Simulation summary

When CaBi2Se4 [Pm, No. 6] (without spin polarization) is calculated with r2SCAN, the computed bandgap is 0.8 eV.

We ran r²SCAN+rVV10 on BaDyCuTe3 [Cmcm, No. 63] (remark: 4f levels left out) and found that its computed bandgap is 0.7 eV.

When Sc4O [I41/amd, No. 141] is calculated with r²SCAN+rVV10, the computed bandgap is 0.0 eV.

We ran HSE06 on AgCuZnSiTe4 [I-4, No. 82] (without spin polarization) and found that its computed bandgap is 1.5 eV.

When Sr2Cu2ZnO2S2 [I4/mmm] is calculated with HSE06, the computed bandgap is 2.3 eV. Experiment gives it a band gap of 2.5 eV.

When BaSn2P2 [R-3m, No. 166] is calculated with HSE06, the computed bandgap is 0.2 eV.

We ran HSE06 on double perovskite Ba2CaTeO6 and found that its computed bandgap is 5.2 eV.

When La2SbS5 [Pbam] is calculated with HSE06, the computed bandgap is 0.5 eV.

We ran HSE06 on niobium oxytrifluoride (NbOF3) [P212121, No. 19] and found that its computed bandgap is 5.4 eV.

We ran r²SCANh on Bi2CuFeO6 [R3, No. 146] and found that its computed bandgap is 1.1 eV.

We ran HSE06 on ordered Sr0.75Ca0.25O [Cmmm, No. 65] and found that its computed bandgap is 4.8 eV.

When Ca2LuRuO6 [P21/c, No. 14] is calculated with r2SCAN, the computed bandgap is 1.2 eV.

We ran HSE06 on dmitryivanovite (monocalcium aluminate) and found that its computed bandgap is 6.2 eV.

When Y5Ru2 [C2/c] is calculated with r2SCAN, the computed bandgap is 0.0 eV.

We ran HSE06 on Cd2Sn3O8 [C2/m] and found that its computed bandgap is 2.9 eV.

We ran HSE06 on pseudowollastonite-type strontium metasilicate and found that its computed bandgap is 6.4 eV.

When Pb2Sb2Te5 [P-3m1, No. 164] (start: HSE06) is calculated with GW (G0W0@HSE06), the computed bandgap is 0.6 eV.

When beta-magnesium arsenide is calculated with r2SCAN, the computed bandgap is 1.4 eV. Experimentally, Mg3As2 (cubic, Ia-3) has a band gap of 2.6 eV.

We ran r²SCANh on BaSm2O4 [Pnma, No. 62] (remark: 4f levels left out) and found that its computed bandgap is 4.5 eV.

When RbCO2N3 [Pm, No. 6] is calculated with HSE06, the computed bandgap is 4.7 eV.

We ran DD-RSH-CAM on CaS [F-43m] and found that its computed bandgap is 5.9 eV. As measured, CaS (Fm-3m) has a band gap of 4.4 eV.

We ran G0W0 with spin-orbit coupling on ordered Sn0.25Si0.75O2 [P3221, No. 154] and found that its computed bandgap is 7.3 eV.

When LiErSn [P63mc] is calculated with r2SCAN (remark: 4f levels left out), the computed bandgap is 0.0 eV.

We ran DD-RSH-CAM with spin-orbit coupling on ordered CdSiAs0.5P1.5 [C2, No. 5] and found that its computed bandgap is 1.9 eV.